Calculated properties

Mn4Ta2O9 (P-3c1) by HSE06 -> computed band gap 4.05 eV; vs measured: band gap 3.5 eV (powder, UV-vis diffuse reflectance)
LiPbI3 (P21/m) by HSE06 -> computed band gap 3.34 eV
Ba2Lu(BO3)2Cl (P21/m) by HSE06 -> computed band gap 5.89 eV
AgHg2GaSe4 (I-4) by r2SCAN+rVV10 -> computed band gap 0.00 eV
Pb15CdZr16O48 (Imm2) by HSE06 -> computed band gap 3.98 eV
Sr2P2Se6 (P21/c) by HSE06 -> computed band gap 3.18 eV
Ti4Fe2As3 (Amm2), no spin by r²SCAN -> computed band gap 0.00 eV
YSb3Se6 (P21/m) by DD-RSH-CAM with spin-orbit coupling -> computed band gap 0.97 eV
In2GeS (I-42d) by DD-r2SCANH with spin-orbit coupling -> computed band gap 0.73 eV
SnPO3F (P21/c) by HSE06 -> computed band gap 4.45 eV
CaAlSiO4F (C2/c) by HSE06 -> computed band gap 7.27 eV
Lu(SH)S (Cmc21) by HSE06 -> computed band gap 2.96 eV
Ba2Sr(AsO4)2 (R-3m) by HSE06 with spin-orbit coupling -> computed band gap 6.24 eV
MgCdTe2 (P-4m2) by HSE06 -> computed band gap 2.29 eV
InGeTe3 (P-31m) by HSE06+D3 -> computed band gap 0.67 eV
alpha-quartz-type BeF2 by HSE06 -> computed band gap 11.05 eV
KAg6Se4 (I4/mmm) by r²SCAN -> computed band gap 0.00 eV
Zn2InGaO5 (R3m) by HSE06 -> computed band gap 3.03 eV; vs measured: Zn2InGaO5 (P63/mmc): band gap 3.23 eV (powder, optical gap)
tetragonal Y2Ge2O7 by HSE06 -> computed band gap 5.83 eV
PdCd8Sn7Sb8As8 (P1) by HSE06 -> computed band gap 0.00 eV
cubic RuO4 by r2SCAN+rVV10 -> computed band gap 2.63 eV
cubic Li3Bi (Fm-3m) by r2SCAN+rVV10 -> computed band gap 0.74 eV; vs measured: band gap 0.7 eV (thermal gap)
Na2UTiO6 (R3) by HSE06 -> computed band gap 4.05 eV
Li4Sr3Si2N6 (C2/m) by r²SCAN -> computed band gap 2.54 eV